Computed values

[LDA] RhTeS2 (C2/m): theoretical band-gap energy = 0.00 eV
[HSE06] CaMgSbH (P4/nmm), on the lattice of CaMgBiH: theoretical lowest direct bandgap = 1.632 eV
[LDA] Pb₂As₂STe₄ (R3m, #160) (remark: doubtful: it includes the strain energy of another functional's geometry): enthalpy of formation = -0.14 eV/atom
[PET-OMat-S (machine-learned potential)] CaB₂GeO₆ (R3̄, #148): lowest zone-center optical phonon frequency (negative if imaginary) = 172.7 cm-1, isotropic average of the lattice thermal conductivity tensor at 300 K = 9.965 W m⁻¹ K⁻¹, κ_lat ⊥ c at 300 K = 11.49 W m⁻¹ K⁻¹, c-axis κ_lat at 300 K = 6.904 W m⁻¹ K⁻¹, lattice thermal conductivity (κxx + κyy + κzz)/3 at 300 K with one isotope per element = 10.16 W m⁻¹ K⁻¹
[HSE06] Cd₂AlPO₂ (Cmc2₁, #36): theoretical band-gap energy = 1.48 eV
[r²SCAN] SrCa2Zn2Ga2 (R-3m): enthalpy of formation = -0.42 eV/atom
[PBEsol] TaNbAu (P4/nmm, #129): volume = 17.3 Å³/atom
[PBEsol+SOC] MgLaPd₂Al (I4̄m2, #119): near-Fermi-level density of states (DOS, window half-width ≈ 0.2 eV) = 0.569 states/eV per atom
[HSE06] Ba₂SrZn (P4mm, #99): B0 = 13 GPa
[r²SCAN] Nb₃IrRu₂ (P4/mmm, #123): lowest zone-center optical phonon frequency (negative if imaginary) = 58.74 cm-1
[mBEEF] Nb₅Ru (P4/mmm, #123), -0.8% strain applied along the [100] axis: volume = 16.8 Å³/atom
[optB88-vdW] BaSrSbI (R3m): lowest zone-center optical phonon frequency (negative if imaginary) = 53.31 cm-1
[rigid-ion Morse (force field)] NiAs-type BaO, biaxial ε∥ = -2%, (101̄0) plane (remark: without LO-TO splitting): highest-frequency Γ mode without LO–TO splitting = 481 cm-1; vs expt.: unstrained BaO (Fm-3m): highest zone-centre phonon 146 cm⁻¹ (infrared TO mode)
[PBEsol] LaZnSi (Imma, #74): electron-phonon resistivity at 300 K = 40.4 uOhm cm
[PBEsol] Ta₂O₅ (Cmmm, #65) (remark: doubtful: two programs disagree under PBEsol): static k value = 123.6; vs expt.: Ta2O5 (β): static permittivity 24 (292 K, at 1 kHz)
[PBEsol] Ag₃Zn (I4/mmm, #139) (remark: without LO-TO splitting): highest-frequency Γ mode without LO–TO splitting = 178 cm-1
[r²SCAN] La₂ScSnN (P4/mmm, #123), using the La₂YSnN cell parameters: near-Fermi-level density of states (DOS, window half-width ≈ 0.2 eV) = 0.942 states/eV per atom, Drude ħω_p (rms average over x, y and z) = 3.627 eV, in-plane Drude plasma frequency = 3.562 eV, Drude ħω_p (c-axis component) = 3.755 eV, orientationally averaged ρλ figure of merit = 14.50 10⁻¹⁶ Ω m², ρλ perpendicular to the c-axis = 15.31 10⁻¹⁶ Ω m²
[PET-MAD-S 1.6 (machine-learned potential)] Rb₃KTe₂ (P4̄m2, #115): lowest zone-center optical phonon frequency (negative if imaginary) = 46.29 cm-1
[SevenNet-0 (machine-learned potential)] NaAgFeBr₄ (P2/m, #10): frequency of the highest optical mode at Γ in the computed cell = 179.0 cm-1, mixing energy relative to Ag₂FeBr₄ and Na₂FeBr₄ in the Cmmm structure = 2.896 meV/atom
[PBEsol] Cs₂CaSe₂ (Ibam, #72): lowest zone-center optical phonon frequency (negative if imaginary) = 28.77 cm-1, mean electronic dielectric constant ε∞ = 3.844, orientationally averaged refractive index in the long-wavelength limit = 1.961
[r2SCAN+rVV10] FeGa₃ (P4₂/mnm, #136): enthalpy of formation = -0.11 eV/atom; vs expt.: formation enthalpy -99.2 kJ/mol (powder, 298 K, direct synthesis calorimetry)
[PBEsol] Sc₄O (Pm3̄m, #221): near-Fermi-level density of states (DOS, window half-width ≈ 0.2 eV) = 1.624 states/eV per atom
[PBEsol] orthorhombic CaF₂ (remark: without LO-TO splitting): highest-frequency Γ mode without LO–TO splitting = 418 cm-1; vs expt.: CaF2 (fluorite, Fm-3m): highest zone-centre phonon 320 cm⁻¹ (Raman spectroscopy)
[HSE12s] WMoSn (I4/mmm, #139), biaxial ε∥ = -1%, (001) plane: theoretical band-gap energy = 0.00 eV